Computed values

Mn₂ZrTiO₆ in #146, +3.6% equibiaxial strain in (0001), other strain components zero by HSE06 (remark: not the ground state) -> net moment 1.00 μB/atom
Co₂AgAl in #187 by MS2 -> net moment 0.72 μB/atom
CoSi₂ in #191 by r²SCAN (remark: doubtful) -> net moment 0.56 μB/atom
EuZn2Sb2 in P-3m1, at 6 GPa by r²SCAN -> net moment 1.39 μB/atom; vs measured: EuZn2Sb2 (trigonal CaAl2Si2-type, P-3m1) at ambient pressure: saturation moment per atom = 1.44 μB (single crystal, in a saturating field, 2 K, SQUID magnetometry)